DFT results

Crystal, Space group, System, Functional, Remark, top zone-centre optical mode [cm^-1], experiment
tetragonal HgAu2GeTe4, "I-42m, No. 121", -, DFT-r2SCAN, without LO-TO splitting, 206, -
hexagonal Mg3N2, "P63/mmc, No. 194", "under biaxial strain of -2.25% in the (0001) plane, other dimensions fixed", DFT-r2SCAN, without LO-TO splitting, 707, -
Ni2In3, P-3m1, -, MACE-MPA-0 (machine-learned potential), without LO-TO splitting, 191, -
tetragonal Zn2CuMo, "P4/mmm, No. 123", -, PET-OMAD-S (machine-learned potential), without LO-TO splitting, 244, -
tetragonal SnAg2MgSe4, "I-42m, No. 121", -, SevenNet-l3i5+D3(BJ) (machine-learned potential), without LO-TO splitting, 278, -
trigonal Au2Ca2PSb, "P3m1, No. 156", at 4 gigapascals, DFT-PBEsol, without LO-TO splitting, 240, -
rhombohedral AuSr2P, "R3m, No. 160", -, PET-MAD-S 1.6 (machine-learned potential), without LO-TO splitting, 220, -
orthorhombic Al7Ru, "Cmmm, No. 65", -, DFT-PBEsol, without LO-TO splitting, 372, -
TaPt, Cmcm, -, DFT (LDA), without LO-TO splitting, 202, -
Y3Sc2GaN6, Cmmm, -, DFT-PBEsol, without LO-TO splitting, 555, -
L12 Pt3Hf, "Pm-3m, No. 221", -, DFT-r2SCAN, without LO-TO splitting, 165, -
In3BAsSb3, R3m, -, DFT-PBEsol, without LO-TO splitting, 521, -
cubic AuPdTi2, "Fm-3m, No. 225", -, HSE12s, without LO-TO splitting, 212, -
monoclinic Mo5Sc, "C2/m, No. 12", -, SevenNet-0 (machine-learned potential), without LO-TO splitting, 233, -
orthorhombic SnS2, "Pnnm, No. 58", at the lattice parameters of PbS2, optB88-vdW, without LO-TO splitting, 432, "unstrained SnS2 (P-3m1): highest zone-centre phonon 339 cm⁻¹ (single crystal, room-temperature far-infrared reflectivity)"
tetragonal Ru2VZr, "P4/mmm, No. 123", -, DFT-PBEsol, without LO-TO splitting, 296, -
monoclinic HgAg2Cl2Br2, "C2, No. 5", -, MACE-MPA-0 (machine-learned potential), without LO-TO splitting, 197, -
tetragonal Cu3Fe2, "I4/mmm, No. 139", -, MACE-MPA-0 (machine-learned potential), without LO-TO splitting, 226, -
rhombohedral TiHfZn2O6, "R3, No. 146", -, PBE0+SOC, without LO-TO splitting, 779, -
tetragonal AlCuNb4, "I422, No. 97", -, DFT-PBEsol, without LO-TO splitting, 405, -
monoclinic PdKCsO2, "C2/m, No. 12", at the lattice parameters of KRbPdO2, MACE-MPA-0 (machine-learned potential), without LO-TO splitting, 443, -
monoclinic In4TeSe2S, "Cm, No. 8", under biaxial strain of -4.5% in the (100) plane, HSE06+D3(BJ), without LO-TO splitting, 306, -
rhombohedral Al3GaAsSb3, "R3m, No. 160", -1.5% strain applied along the [1-100] axis, DFT-r2SCAN, without LO-TO splitting, 359, -
orthorhombic Hg3MgS3Te, "Pmn21, No. 31", -, DFT-HSE06, without LO-TO splitting, 334, -
thortveitite-type Sc2Ge2O7, "C2/m, No. 12", "under biaxial strain of +3% in the (100) plane, other dimensions fixed", DFT-r2SCAN, without LO-TO splitting, 985, -
1T-HfS2, -, at 4 gigapascals, HSE06+D3, without LO-TO splitting, 358, "HfS2 (1T, P-3m1) at ambient pressure: highest zone-centre phonon 337.4 cm⁻¹ (single crystal, 300 K, Raman scattering)"
tetragonal ordered AlP0.5As0.5, "P-4m2, No. 115", -, DFT-PBEsol, without LO-TO splitting, 414, -
In2Al3AsP4, R3m, -, DFT-r2SCAN, without LO-TO splitting, 462, -
rhombohedral Hg2Mg2S3Se, "R3m, No. 160", under biaxial strain of -3% in the (11-20) plane, DFT-r2SCAN, without LO-TO splitting, 373, -
tetragonal ZnNbTiHf, "P4mm, No. 99", -, SevenNet-l3i5 (machine-learned potential), without LO-TO splitting, 200, -
tetragonal NiPtNb2, "P4/mmm, No. 123", -, DFT-HSE06, without LO-TO splitting, 276, -
orthorhombic La2S2Se, "Immm, No. 71", -, DFT-r2SCAN, without LO-TO splitting, 263, -